According to r2SCAN meta-GGA, a neutral missing S atom (VS) in potassium palladium sulfide K2Pd3S4 in Fddd has a change of the net moment by a vacancy of 0.00 μB.
According to r2SCAN meta-GGA, the calcium iridium germanide Ca3Ir4Ge4 in I-43m has a bulk modulus of 132 GPa.
According to r2SCAN meta-GGA, the zirconium gallium carbide Zr6GaC4 in Cmcm has a bulk modulus of 175 GPa.
At the r2SCAN meta-GGA level, the (111) surface of Y2ZnSe4 in Fd-3m shows a surface energy of 0.61 J/m².
At the GGA-PBEsol level, ThNi2Si2 in I4/mmm shows a shear modulus of 80 GPa and a Young's modulus of 207 GPa.
According to r2SCAN meta-GGA, the Th-Al compound ThAl2 in P6/mmm has a volume of 23.4 Å³ per atom. As measured, ThAl2 (P6/mmm) has a volume of 23.13 Å³/atom (diffraction).
At the r2SCAN+rVV10 level, the terbium bismuth telluride TbBiTe3 in R3m shows a bulk modulus of 30 GPa.
At the r2SCAN meta-GGA level, the bismuth indium sulfide BiInS2 in P-1 shows a shear modulus of 12 GPa and a Young's modulus of 31 GPa.
According to HSE06 hybrid DFT, Er2Hf2O7 (erbium hafnate) in Fd-3m (remark: 4f levels left out) has a theoretical band gap of 4.48 eV.
At the r2SCAN meta-GGA level, a (211)-oriented surface of niobium gallium antimonide Nb5GaSb2 in I4/mcm shows a work function of 3.84 eV.
At the r2SCAN meta-GGA level, the palladium boride Pd4B in C2/c shows a volume of 13.6 Å³ per atom.
At the r2SCAN meta-GGA level, B11ClMo20 in P422 (NM calculation) shows a density of 9.00 g/cm³, a cohesive energy of 5.92 eV/atom and a states at Fermi level of 0.554 per eV per atom.
According to HSE06 hybrid DFT, the strontium beryllium oxide Sr2BeO3 in Cmce has a theoretical band gap of 5.50 eV.
At the r2SCAN meta-GGA level, HHf3Sb3 in Cmcm (NM calculation) shows a density of 10.82 g/cm³, a cohesive energy of 4.79 eV/atom and a states at Fermi level of 0.103 per eV per atom.
According to r2SCAN meta-GGA, the titanium platinum carbide Ti3PtC in Cmcm has a shear modulus of 86 GPa and a Young's modulus of 225 GPa.
At the r2SCAN meta-GGA level, the Zr-Co-Zn compound Zr2Co2Zn in Immm shows a shear modulus of 49 GPa and a Young's modulus of 132 GPa.
At the r2SCAN, against HSE06's band edges level, Ru at an interstitial site (Ru_i) in Hf7O16Si in P1 shows a defect's donor level, below the conduction-band bottom of 2.37 eV, a defect's deepest level, from the nearer band edge of 2.37 eV and a defect's acceptor level, above the valence-band top of 3.89 eV.
At the r2SCAN meta-GGA level, the Mg-Ag-In compound Mg3Ag4In in R-3m shows a volume of 18.3 Å³ per atom.
According to r2SCAN+U, the iron titanium oxide Fe4Ti2O9 in P-1 has a theoretical band gap of 1.11 eV.
At the r2SCAN meta-GGA level, the Ti-Mn-Ru compound Ti4MnRu3 in P4/mmm shows a volume of 14.4 Å³ per atom.
At the the study of a defect in HSE06 (with r2SCAN's lattice and size correction) level, Ta on the Si site (TaSi) in As4BeSi2Zn in I-4 shows a defect's donor level by HSE06, below the conduction-band bottom of 1.16 eV, a defect's acceptor level by HSE06, above the valence-band top of 1.33 eV and a defect's deepest level by HSE06, from the nearer band edge of 0.60 eV.
At the r2SCAN meta-GGA level, a (010)-oriented surface of rhodium boride Rh3B in Cmcm shows a work function of 4.93 eV.
According to HSE06 hybrid DFT, Sm3BiO6 in R-3 (remark: 4f levels left out) has a theoretical band gap of 3.83 eV.
At the r2SCAN meta-GGA level, O16PtZn7 in R-3 shows a density of 6.34 g/cm³, an energy above competing phases of 342 meV/atom and a cohesive energy of 3.27 eV/atom.
According to HSE06 with spin-orbit coupling where it matters, averaged at 300 K, over all directions, the silver magnesium indium sulfide AgMg2InS4 in Cm has a mean hole mass in HSE06 of 1.03 mₑ.
According to r2SCAN meta-GGA, a (11-20)-oriented surface of Sm-Fe-Co compound SmFe4Co in P-6m2 has a work function of 3.82 eV.
According to r2SCAN meta-GGA, a (001)-oriented surface of barium calcium zinc oxide Ba7CaZn16O24 in Fmmm has a surface energy of 0.98 J/m².
According to r2SCAN+rVV10, the magnesium cadmium sulfide Mg2CdS3 in Cmc21 has a volume of 23.3 Å³ per atom.
According to r2SCAN meta-GGA, the Ag-Zn-Ga compound Ag2ZnGa in Pmm2 has a bulk modulus of 90 GPa.
According to r2SCAN meta-GGA, the rock-salt tantalum(IV) carbide(100) surface has an adsorption energy of H by r2SCAN of -0.027 eV.
According to GGA-PBEsol, the (010) surface of Hf3InN in Cmcm has a surface energy of 1.88 J/m².
At the r2SCAN meta-GGA level, a dilute solid solution of copper in zirconium titanium nitride Zr2TiN in Immm shows a heat of solution of Cu of 2.25 eV, a heat of solution of Cu at saturation of 2.84 eV, a change of volume by one atom of Cu of -6.1 Å³ and an excess of the heat at saturation over that from the element of 0.60 eV.